Calculated properties

We ran PBEsol on ZnCdCs4Ge2 (C2/m) and found that its hole effective mass (harmonic mean over directions) is 0.424 mₑ. We ran PBEsol on CaSnC2O6 (R-3) and found that its elastic-constant Debye temperature TD is 374.7 K. When a sheet of Sb2SeS2 (+1.5% biaxial strain in its plane) is calculated with MACE-MPA-0 (machine-learned potential), the elastic strain energy is 1.699 meV/atom and the average in-plane stress σ2D (+ tensile, − compressive) is 0.410 N/m. We ran r²SCAN on YGaN2 (P3m1) (on the lattice of InGaN2) and found that its mean nearest-neighbor separation is 1.999 angstrom and its average nearest-neighbor distance at the 4-coordinate Y site is 2.155 angstrom. When tin selenide (P2_1/m) (uniaxial [100] strain of -3%) is calculated with HISS+SOC, the theoretical Eg is 0.8 eV. Experiment gives unstrained SnSe (Pnma) a band gap of 0.9 eV (approximate). When Cd3Se2Te (P3m1) is calculated with OFR2, the theoretical min. direct gap is 0.339 eV. When Zn2EuSb2 (P-3m1) is calculated with HSE06, the theoretical Eg is 0.0 eV. When it is measured, the band gap is 0.45 eV (295 K). When C3H9ClGe (P21/m) (at 4 GPa) is calculated with PET-OMAD-S+D3(BJ) (machine-learned potential), the volume is 8 Å³/atom. When Sc2AsSb (R-3m) is calculated with HSE06 (remark: doubtful: it includes the strain energy of another functional's geometry), the energy difference ΔE with respect to the P4/mmm ordered configuration is -48.65 meV/atom. We ran LDA (VWN) on Ba3SSe2 (Immm) (applied [001]–[100] shear of +4.5%) and found that its theoretical min. direct gap is 2.003 eV. We ran HSE06 on magnesium metasilicate post-perovskite (Cmcm) and found that its theoretical min. direct gap is 7.097 eV. Measurements on MgSiO3 (enstatite, Pbca) find a band gap of 8.8 eV (300 K, normal-incidence specular reflectance). When magnesium metagermanate (P2_1/m) (ε = +3% along [010], all other strain components zero) is calculated with r2SCAN+D3(BJ), the conduction-band effective mass is 0.38 mₑ. We ran HSE06 on Mo5AlTi (Fmm2) (at p = 6 GPa) and found that its theoretical Eg is 0.0 eV. We ran RPA@PBEsol on Fe2MgB2 (I4/mmm) (remark: not the ground state; doubtful: it includes the strain energy of another functional's geometry) and found that its formation energy from the elements is -0.1 eV atom⁻¹. We ran r²SCAN on In2CoSr2O6 (C2/m) and found that its formation energy from the elements is -1.8 eV atom⁻¹. We ran MACE-MPA-0 (machine-learned potential) on Zn3CdMg3O7 (R3m) ((0001)-plane biaxial strain: +2.4%) and found that its volume is 13 Å³/atom.